First-principles data

DFT (LDA) gives matlockite-type BaFI [P4/nmm] a volume per atom of 26.7 Å³ per atom. Experimentally, it has a volume of 28.74 Å³/atom (diffraction).